Formula, Space group, System, Method, Remark, Result, measured
In5GaP4As2, P1, "point defect V_As× (next to 4 In), 24 atoms per supercell", GGA-PBE, doubtful, net spin moment of the cell 0.174 μB; largest spin moment on one atom 0.014 μB, -
gamma-TiCu(110) surface, -, 8.8-Å-thick slab, GGA-PBE, -, density of states within about 0.2 eV of the Fermi level 0.842 states/eV per atom, -
Mg2CdZn2O5, R3m, -, GGA-PBE, -, lattice constant a 3.323 Å; lattice constant c 41.23 Å, -
ZnHf2N3I, P4/mmm, -, GGA-PBEsol, doubtful, density of states within about 0.4 eV of the Fermi level 0.205 states/eV per atom, -
4H-CdI2, P63mc, "sheet, 2 layers", r2SCAN+D4, -, mean electron effective mass 0.46 electron masses, -
rutile TiO2(100) surface, -, 4.6-Å-thick slab, GGA-PBE, -, mean distance to the nearest neighbour 1.824 Å; distance between the film's outermost nuclei 4.143 Å; shortest distance between two atoms 1.813 Å, -
ordered In0.75Ga0.25P, Amm2, -, WC, -, calculated band gap 0.48 eV, "In0.75Ga0.25P (P63mc): band gap = 1.6 eV (nanostructure, 10 K, photoluminescence assigned to band-to-band emission)"
C11b MoSi2(110) surface, -, 9.0-Å-thick slab, GGA-PBE, -, density of states at the Fermi level 0.354 states/eV per atom, -
RuNiSi4(101) surface, P4/mmm, 6.4-Å-thick slab, r2SCAN meta-GGA, doubtful: it includes the strain energy of another functional's geometry, surface energy 1.20 J/m², -
InGaAsSb, Pm, "neutral In vacancy (site 3 of 3), 24-atom cell, from the pure elements", GGA-PBEsol, doubtful, formation energy 2.34 eV, -
CdSnTe3(11-20) surface, R3m, 6.5-Å-thick slab, DFT-LDA, -, ionization potential 5.24 eV, -
Hf3ZrSe6S2, -, sheet, GGA-PBE, -, formation energy -1.41 eV per atom, -
CuNi3Zn4, I4/mmm, "point defect Ag_Ni (next to 4 Ni and 8 Zn), 8.33% Ag doping, +1.6% biaxial strain in the (001) plane", GGA-PBEsol, -, density of states within about 0.4 eV of the Fermi level 0.402 states/eV per atom, -
AlB3N2P2, Imm2, -, PET-OMat-S (machine-learned potential), -, bulk modulus 37 GPa, -
Heusler TiRu2Al, -, "vanadium-for-Ti substitution, 1/8 substitution", GGA-PBEsol, doubtful, density of states within about 0.4 eV of the Fermi level 0.670 states/eV per atom, -
BiSb3Te6, Pm, "atomically thin sheet, 1-layer", PET-MAD-S 1.6+D3(BJ) (machine-learned potential), -, formation energy -0.12 eV per atom, -